Calculated properties

formula	space group	method	result	experiment
CsCu3Se2	P-3m1	HSE06	atomic volume 31.5 A^3/atom	-
ScHfP2	R-3m	r2SCAN	resistivity ρ at 300 K 17.1 μΩ cm	-
TiO(SeO$_4$)	Pnma, no. 62	r²SCAN+rVV10	atomic volume 12.8 A^3/atom	-
lead(II) oxide	I4$_1$/a, no. 88	a learned potential, on a structure that the potential relaxed and DFT didn't	volume of the MLFF-optimized structure without DFT optimization 21.65 A^3/atom; energy of formation ΔE$_f$ from a machine-learned interatomic potential at the geometry optimized with that potential rather than DFT -1.064 eV per atom; MLIP energy above competing phases (MLIP-relaxed structure, no DFT relaxation) 68 meV/atom	PbO (P4/nmm): volume = 19.83 Å³/atom (295 K, diffraction); PbO (red tetragonal, P4/nmm): formation enthalpy = -219.1 kJ/mol, or -1.135 eV/atom
LiSr$_2$NiN$_2$	Pmmm, no. 47	HSE06	calculated energy gap 0.00 eV	-
NaSbSe$_2$	C2/c, no. 15	r2SCAN	net magnetization 0.00 μB/atom	-
SiSeS	Ima2, no. 46	a calculation of effective masses (r²SCAN on HSE06's structure, without spin-orbit coupling)	smallest principal effective mass of holes 1.01 m0; effective hole mass m$_h$* along the direction of largest mass 43.51 m0; m*$_{DOS}$,h 6.07 m0; energy separation between the highest and second-highest valence bands at the VBM k-point 1.14 eV; minimum splitting between the top two valence bands near the VBM 0.95 eV	-
antiperovskite Sc$_3$InN	Pm$\bar{3}$m, no. 221	r2SCAN	E$_{form}$ -1.26 eV per atom	-
KHgScS$_3$	P2$_1$/m, no. 11	r²SCAN+rVV10	lowest Γ-point optical vibrational wavenumber 40 1/cm; ω$_{max}$(Γ) with LO–TO splitting 410 1/cm	-
NaCl-type thorium monoselenide	-	PBEsol	phonon-limited temperature coefficient of resistivity α (300 K) 0.34 % per K	-
Mg4GeS5	I4	r2SCAN	energy above the lowest-energy combination of other phases 69 meV/atom	-
LiMg$_2$In$_2$	R$\bar{3}$m, no. 166	r²SCAN+rVV10, from the optical spectrum	Drude plasma energy ħω_p 7.17 eV	-